CaCo2Si2O8 (P1) by PBE+U => lattice parameter a 5.252 angstrom, b lattice parameter 5.273 angstrom, cell length c 7.761 angstrom
Zn3Cd2Mg2O7 (R3m) by PBE => lattice parameter a 3.348 angstrom, cell length c 58.68 angstrom, density 5.085 g/cm^3, average nearest-neighbour interatomic distance 2.017 angstrom
Al2GeSiO7 (Cm), (001) in-plane biaxial strain of +0.5% by PBE => lattice parameter a 6.463 angstrom, b lattice parameter 7.929 angstrom, cell length c 4.955 angstrom, density 3.712 g/cm^3, average nearest-neighbour interatomic distance 1.714 angstrom, shortest Si–X distance (X in the first shell) 1.599 angstrom
Zr2PbBaO6 (Pmm2), uniaxial [100] strain of -1.2% by PBE => lattice parameter a 4.162 angstrom, b lattice parameter 8.435 angstrom, cell length c 4.278 angstrom, density 6.887 g/cm^3, average nearest-neighbour interatomic distance 2.191 angstrom, shortest O–X distance (X in the first shell) 2.015 angstrom
NiFe5 (R-3m) by PBE => lattice parameter a 3.885 angstrom, cell length c 18.98 angstrom, density 6.786 g/cm^3, average nearest-neighbour interatomic distance 2.370 angstrom, shortest Ni–X distance (X in the first shell) 2.381 angstrom, longest Ni bond length in the first coordination shell 2.383 angstrom
YIn3Sc4N8 (Pm) by r2SCAN => lattice parameter a 5.673 angstrom, b lattice parameter 3.279 angstrom, cell length c 10.77 angstrom, density 6.103 g/cm^3, average nearest-neighbour interatomic distance 2.279 angstrom, β (conventional cell) 99.99 deg
thortveitite-type Mg2P2O7 by PBEsol => lattice parameter a 6.447 angstrom, b lattice parameter 8.302 angstrom, cell length c 4.511 angstrom, density 3.147 g/cm^3, average nearest-neighbour interatomic distance 1.629 angstrom, β (conventional cell) 103.4 deg; vs lab value: Mg2P2O7 (monoclinic, P21/c): density 3.058 g/cm³
Ta3CN2 (Amm2), +0.8% uniaxial strain along [100] by PBEsol => lattice parameter a 2.936 angstrom, b lattice parameter 9.140 angstrom, cell length c 5.161 angstrom, density 13.98 g/cm^3, average nearest-neighbour interatomic distance 2.088 angstrom, shortest Ta–X distance (X in the first shell) 2.035 angstrom
La3BePS4 (P-43m), (111) in-plane biaxial strain of +2.4% by PBEsol => lattice parameter a 6.131 angstrom, density 4.221 g/cm^3, average nearest-neighbour interatomic distance 2.454 angstrom, shortest S–X distance (X in the first shell) 2.084 angstrom, longest S bond length in the first coordination shell 2.112 angstrom, strain along the (111) plane normal -2.056 %
ZrNbMo2 (P2/m) by PBEsol => lattice parameter a 2.876 angstrom, b lattice parameter 4.445 angstrom, cell length c 5.399 angstrom, density 9.154 g/cm^3, average nearest-neighbour interatomic distance 2.741 angstrom, β (conventional cell) 98.72 deg
Hg2CdTe3 (C2) by PBEsol => lattice parameter a 7.792 angstrom, b lattice parameter 4.535 angstrom, cell length c 10.22 angstrom, density 8.253 g/cm^3, average nearest-neighbour interatomic distance 2.747 angstrom, β (conventional cell) 92.24 deg
NiLaP (P6_3/mmc) by PBE => lattice parameter a 4.024 angstrom, cell length c 16.41 angstrom
ordered PbZr0.5Ti0.5O3 (Amm2) by PBE => lattice parameter a 4.014 angstrom, b lattice parameter 8.007 angstrom, density 7.471 g/cm^3, average nearest-neighbour interatomic distance 2.034 angstrom, shortest Pb–X distance (X in the first shell) 2.444 angstrom, longest Pb bond length in the first coordination shell 3.029 angstrom
TiSnBa2O6 (P4/mmm) by PBE => lattice parameter a 4.119 angstrom, cell length c 8.197 angstrom, density 6.414 g/cm^3, average nearest-neighbour interatomic distance 2.192 angstrom, shortest Ba–X distance (X in the first shell) 2.860 angstrom, longest Ba bond length in the first coordination shell 2.951 angstrom
AgCu2Sb2 (P-3m1), at 2 GPa by PBE => lattice parameter a 3.182 angstrom, cell length c 22.03 angstrom, density 8.229 g/cm^3, average nearest-neighbour interatomic distance 2.731 angstrom, mean Cu-site bond distance (CN = 12) 2.975 angstrom
Ge2Ga2Te5 (P-3m1), -2.4% biaxial strain in the (0001) plane by r²SCAN+rVV10 => lattice parameter a 3.992 angstrom, cell length c 17.00 angstrom, density 6.532 g/cm^3, average nearest-neighbour interatomic distance 2.787 angstrom, shortest Te–X distance (X in the first shell) 2.685 angstrom, longest Te bond length in the first coordination shell 3.027 angstrom
1T-HfSe2 (P-3m1), (0001) in-plane biaxial strain of +1% by PBE+D3(BJ) => lattice parameter a 3.753 angstrom, cell length c 6.042 angstrom, density 7.580 g/cm^3, average nearest-neighbour interatomic distance 2.677 angstrom, shortest Se–X distance (X in the first shell) 2.677 angstrom, longest Se bond length in the first coordination shell 2.677 angstrom; vs lab value: unstrained HfSe2 (P-3m1): density 7.46 g/cm³; unstrained HfSe2 (hexagonal, P-3m1): a = 3.745, c = 6.16 Å
ZnCuSe2 (R3m) by r2SCAN => lattice parameter a 3.915 angstrom, cell length c 19.36 angstrom, density 5.558 g/cm^3, average nearest-neighbour interatomic distance 2.396 angstrom
epsilon-FeSi, uniaxial [111] strain of -1.5% by PBEsol => lattice parameter a 4.394 angstrom, density 6.572 g/cm^3, average nearest-neighbour interatomic distance 2.256 angstrom, shortest Fe–X distance (X in the first shell) 2.236 angstrom, longest Fe bond length in the first coordination shell 2.715 angstrom, ⟨ε⊥⟩ 0.345 %; vs lab value: unstrained FeSi (P213): a = 4.483 Å; unstrained FeSi (cubic, P213): density 6.09 g/cm³
V6Li3O13 (C2/m) by PBE+U => lattice parameter a 12.01 angstrom, b lattice parameter 3.994 angstrom, cell length c 10.35 angstrom, β (conventional cell) 100.6 deg
WGeSi (Cm), uniaxial [001] strain of +0.8% by PBEsol => lattice parameter a 8.629 angstrom, b lattice parameter 3.250 angstrom, cell length c 12.74 angstrom, density 11.08 g/cm^3, average nearest-neighbour interatomic distance 2.624 angstrom, shortest W–X distance (X in the first shell) 2.595 angstrom
Ni2CoRuSi8 (Cmmm) by PBE => lattice parameter a 7.771 angstrom, b lattice parameter 10.97 angstrom, cell length c 3.843 angstrom, density 5.091 g/cm^3, average nearest-neighbour interatomic distance 2.341 angstrom, shortest Si–X distance (X in the first shell) 2.327 angstrom
AlB5N5P (Cm) by PBE+D3(BJ) => lattice parameter a 13.15 angstrom, b lattice parameter 2.506 angstrom, density 2.114 g/cm^3, average nearest-neighbour interatomic distance 1.520 angstrom, β (conventional cell) 123.3 deg, shortest N–X distance (X in the first shell) 1.432 angstrom
ZnMg2O3 (P-3m1), uniaxial [0001] strain of -1.6% by r2SCAN => lattice parameter a 3.001 angstrom, cell length c 7.189 angstrom, density 4.796 g/cm^3, average nearest-neighbour interatomic distance 2.098 angstrom, shortest O–X distance (X in the first shell) 2.089 angstrom, longest O bond length in the first coordination shell 2.127 angstrom
tetragonal WO3 (P4/ncc), under 4 GPa pressure by PBEsol => lattice parameter a 5.167 angstrom, cell length c 7.755 angstrom, density 7.438 g/cm^3, average nearest-neighbour interatomic distance 1.834 angstrom, shortest O–X distance (X in the first shell) 1.772 angstrom, longest O bond length in the first coordination shell 1.896 angstrom; vs lab value: WO3 (P21/c) at ambient pressure: density 7.16 g/cm³ (specific gravity); WO3 (P4/ncc) at ambient pressure: a = 5.288, c = 7.863 Å (diffraction)
ZrSiO4 (P2/c), under 8 GPa pressure by PBEsol => lattice parameter a 5.431 angstrom, b lattice parameter 5.341 angstrom, cell length c 5.164 angstrom, density 4.723 g/cm^3, average nearest-neighbour interatomic distance 1.804 angstrom, mean Zr-site bond distance (CN = 6) 2.054 angstrom; vs lab value: ZrSiO4 (zircon, I41/amd) at ambient pressure: density 4.68 g/cm³ (298 K, approximate)
AlRuBi2O6 (P4/mmm), under 8 GPa pressure by PBE => lattice parameter a 3.838 angstrom, cell length c 7.717 angstrom, density 9.380 g/cm^3, average nearest-neighbour interatomic distance 2.047 angstrom
Ga2CO (P3m1) by r2SCAN => lattice parameter a 3.301 angstrom, cell length c 5.223 angstrom, density 5.643 g/cm^3, average nearest-neighbour interatomic distance 1.966 angstrom
Sn5AlCr6Zr (P-6m2) by PBE => lattice parameter a 5.287 angstrom, cell length c 8.988 angstrom
Si2SbAsTe5 (P3m1), ordered P3m1 structure with 40% unlike-atom pairs by rev-vdW-DF2 => lattice parameter a 4.136 angstrom, cell length c 16.88 angstrom, density 5.915 g/cm^3, average nearest-neighbour interatomic distance 2.885 angstrom
ordered Hf0.25Ti0.75Si (Pm), uniaxial [001] strain of -2.4% by PBEsol => lattice parameter a 5.055 angstrom, b lattice parameter 3.688 angstrom, cell length c 6.409 angstrom, density 6.037 g/cm^3, average nearest-neighbour interatomic distance 2.492 angstrom, shortest Si–X distance (X in the first shell) 2.402 angstrom
Bi4AsTe4Cl (C2/m), (100) in-plane biaxial strain of -1% by PBE+D3(BJ) => lattice parameter a 19.93 angstrom, b lattice parameter 4.249 angstrom, cell length c 7.380 angstrom, density 7.796 g/cm^3, average nearest-neighbour interatomic distance 3.025 angstrom, shortest As–X distance (X in the first shell) 3.013 angstrom